Computed values

formula	space group	system	theory	remark	result	measured
B4 ZnO	-	-	GW (G0W0@PBE)	-	calculated band-gap energy 1.83 eV	band gap = 3.2 eV (300 K)
delta-CsPbI₃	#62	-	GGA-PBEsol	-	calculated band-gap energy 2.38 eV	-
InTaN₂O	#12	at 12 GPa	GGA-PBEsol	doubtful	electron effective mass m* 0.37 mₑ	-
TaMoS₃Te	#156	-	rev-vdW-DF2	-	E_form -0.90 eV atom⁻¹	-
Al₄TeSe₂S	#156	-	HSE	-	calculated minimum direct energy gap 2.171 eV	-
wurtzite CuCl	-	-	GGA-PBE	without LO-TO splitting	highest optical phonon frequency at Γ 253 cm⁻¹	CuCl (F-43m): highest zone-centre phonon = 166 cm⁻¹ (4.2 K, inelastic neutron scattering)
PbZnTe₂	#140	-	optB88-vdW	doubtful: so small a gap may close between the k-points	calculated band-gap energy 0.05 eV	-
AlF3	Pm-3m	+1% biaxial strain in the (001) plane	r²SCAN	-	volumetric mass density 2.957 g/cm^3; nearest-neighbor distance averaged over all atoms 1.803 Å; shortest bond length from F to its first coordination sphere 1.791 Å; maximum first-shell bond length around fluorine 1.814 Å; out-of-plane strain normal to (001) -0.259 %	unstrained AlF3 (R-3c): density = 3.07 g/cm³ (288 to 298 K)
ordered AlSe₀.₅S₀.₅	#187	-	PBE+D3(BJ)	-	electron effective mass m* 0.50 mₑ	-
BN	#42	+1.5% biaxial strain parallel to (010), zero out-of-plane strain	GW (G0W0@PBE)	-	calculated band-gap energy 4.79 eV	unstrained BN (phase not stated): band gap = 5.9 eV (298 K)
WMo3Te8	Imm2	-	HSEsol	-	calculated band-gap energy 1.20 eV	-
Fe₃CoPdNi	#38	-	GGA-PBEsol	-	average DOS within approximately ±0.2 eV of the Fermi level 0.858 states/eV per atom; degree of spin polarisation around E_F -53.03 %; maximum spin magnetic moment on a single atom 2.772 μ_B	-
LaY₅O₉	#8	-0.8% isotropic strain within the (001) plane	GGA-PBE	-	maximum first-shell bond length around lanthanum 2.809 Å; out-of-plane strain normal to (001) 0.506 %	-
Hf2W3N5	I4/mmm	-	MACE-MPA-0 (machine-learned potential)	-	elastic modulus C44 33.22 GPa; Poisson's ratio (Hill) 0.377; polycrystalline longitudinal elastic wave velocity v_l 5.255 km/s; polycrystalline shear wave velocity 2.334 km/s; elastic Debye temperature θ_D 351.1 K	-
Ga4SbAs3	P-43m	-	GGA-PBEsol	doubtful: the k-mesh, or the interpolation on it, may be too coarse	empirical-model Hv 3.625 GPa; polycrystalline longitudinal elastic wave velocity v_l 4.163 km/s; polycrystalline shear wave velocity 2.114 km/s; elastic Debye temperature θ_D 244.0 K	-
TiO₂	#227	-2.4% uniaxial deformation along [001]	TPSS	-	calculated band-gap energy 3.45 eV	unstrained TiO2 (phase not stated): band gap = 3.0 eV (bulk)
RhCo₃	#187	-	r2SCAN+rVV10	-	calculated band-gap energy 0.00 eV	-
BaRu₂SnO₆	#123	at 8 GPa	GGA-PBEsol	doubtful: the k-mesh, or the interpolation on it, may be too coarse	average DOS within approximately ±0.2 eV of the Fermi level 0.716 states/eV per atom	-
β-PtAl	-	-	MS2	-	average DOS within approximately ±0.2 eV of the Fermi level 0.327 states/eV per atom; mean carrier speed at the Fermi energy 10.16 10⁵ m/s	-
RhIrO₄	#31	+1.5% uniaxial deformation along [100]	GGA-PBEsol	-	V/N 10.5 Å³/atom	-
LiAu	#141	-	SCAN	doubtful: it includes the strain energy of another functional's geometry	E_form -0.59 eV atom⁻¹	-
K₂CoSi₂O₆	#20	-	PBE+U	-	magnetic moment per atom 0.27 μB per atom	-
ZnSc₂SiO₆	#87	at 2 GPa	PET-MAD-S 1.6 (machine-learned potential)	-	V/N 9.6 Å³/atom	-
Ho₄Gd₈Fe₂Hg₃	#139	-	PBE+U	-	lattice parameter a 9.677 Å; unit cell dimension c 10.01 Å	-